Calculated properties

PBE predicts that trigonal InGaAlSb3 [P3m1, no. 156] (+2% [1-100] uniaxial strain) has a V/N of 32.4 A^3/atom.
r²SCAN+D3(BJ) gives rhombohedral InGaAl2O6 [R3, no. 146] (+2% [0001] uniaxial strain) an elastic strain energy of 3.739 meV per atom and an applied uniaxial stress (σ > 0 for tension) of 6.205 GPa.
revTPSS gives cubic CaHfO3 (remark: doubtful) a hole conductivity effective mass (directional harmonic mean) of 1.238 m0.
PBE gives monoclinic CoCu [C2/m, no. 12] a ⟨d_NN⟩ (Co site, 12-fold coordination) of 2.522 angstrom.
PET-OMat-S (machine-learned potential) predicts that tetragonal Fe5Pt2Ni3 [P4/mmm, no. 123] (-1% equibiaxial strain in (001)) has an elastic strain energy of 2.168 meV per atom and a half-trace of the in-plane stress tensor (compression negative) of -2.947 GPa.
When unstrained Nb (Im-3m) is measured, the volume is 17.98 Å³/atom (diffraction). GFN1-xTB (tight binding) predicts that cubic Nb [Im-3m, no. 229] (+1.5% equibiaxial strain in (001)) has a V/N of 19.3 A^3/atom.
LDA predicts that K2NiAs2 [Cmcm] (remark: doubtful: the gap is so narrow that the bands may be crossed or inverted) has a calculated VBM–CBM gap of 0.04 eV.
PBEsol gives monoclinic Pt2Pd2GeSi [Cm, no. 8] (-2.4% [010] uniaxial strain) a calculated VBM–CBM gap of 0.00 eV.
PET-OMat-S (machine-learned potential) predicts that rhombohedral TlAlPAs [R3m, no. 160] (remark: without LO-TO splitting) has a highest-frequency Γ mode without LO–TO splitting of 401 cm-1.
HSEsol predicts that a 2D form of AuBr (ε_yy = +6%, other strain components zero, y in-plane and ⊥ shortest lattice vector) has a calculated VBM–CBM gap of 3.15 eV.
PBEsol gives double perovskite Cs2CuBiCl6 (at 2 GPa) a cell parameter a of 10.20 angstrom, a crystallographic density D_x of 4.707 g/cc, a mean nearest-neighbour distance of 2.680 angstrom, a minimum first-shell coordination distance d_min of Cl of 2.414 angstrom, a d_max from Cl to its first coordination shell of 2.684 angstrom and a volumetric strain of -4.807 %.
PBE gives orthorhombic Mn2FePtNi4 [Pmm2, no. 25] a total magnetic moment per atom of 1.29 μB/atom.